C10H10AuN2S8 (P-1): theory against experiment

Volume: calculated: r2SCAN+D3(BJ) 13.15 Å³/atom; optB88-vdW 13.25 Å³/atom; HSE06+D3(BJ) 12.98 Å³/atom; PET-OMAD-S+D3(BJ) (machine-learned potential) 12.03 Å³/atom; r2SCAN+rVV10 13.05 Å³/atom; rVV10 13.17 Å³/atom; rev-vdW-DF2 13.22 Å³/atom | expt.: 13.30 Å³/atom (150 K, diffraction)